Simulation summary

Within PBEsol, monoclinic InGa2AsP2 (Cc) is found to have an electron effective mass of 0.06 m_e.
orthorhombic AgTlSe (Pnma) was studied in PBEsol, where its formation energy equals -0.21 eV/atom. Experimentally, it has a formation enthalpy of -0.2567 eV/atom (298 K, EMF).
Within LDA, As substituting for Se in Pb3S2Se (P-3m1) (1 in 4) (remark: doubtful) is found to have a lattice constant c of 10.28 Å and a change in volume per atom of -1.293 %.
Within PBEsol, hexagonal Mn3Ir2Al3 (P-6m2) is found to have a density of states within about 0.4 eV of the Fermi level of 0.557 states/eV per atom and a largest spin moment on one atom of 3.184 μB.
A freestanding sheet of monoclinic Sn2Ge2Se3Te (Pm) (thickness 1 layer) was studied in optB88-vdW (remark: doubtful), where its electron effective mass equals 0.16 m_e.
Within MACE-MPA-0 (machine-learned potential), cubic ordered Zn0.25Hg0.75Te (P-43m) is found to have a bulk modulus of 36 GPa.
A neutral Pt vacancy (next to 6 Se) in Pt2SSe2Te (P3m1) (24-atom cell) was studied in PBE+D3(BJ) (remark: doubtful: it relaxed to a cell whose proportions differ from the given one's by over 8%), where its density of states within about 0.4 eV of the Fermi level equals 0.333 states/eV per atom.
A neutral Si vacancy in beta-cristobalite SiO2 (I-42d) (24-atom cell, O-rich) was studied in PBEsol, where its formation energy equals 8.01 eV.
V(B)⁰ (site 3 of 3) in orthorhombic MgAl3B8 (Pmmm) (calculated in a cell of 48 atoms) was studied in PBE, where its density of states within about 0.4 eV of the Fermi level equals 0.161 states/eV per atom.
Within PBEsol, Pb(Na) in cubic NaCu2 (Fd-3m) (substitution level 1/8) (remark: doubtful) is found to have a substitution energy of -0.23 eV.
Within HSE06@PBE, the (100) tetragonal ordered Sn0.5Si0.5O2 surface (P-421m) (t_film = 9.1 Å) is found to have a calculated band gap of 3.59 eV.
The (010) facet of sinoite (Si2N2O) (t_film = 8.3 Å) was studied in PBEsol, where its calculated band gap equals 2.99 eV.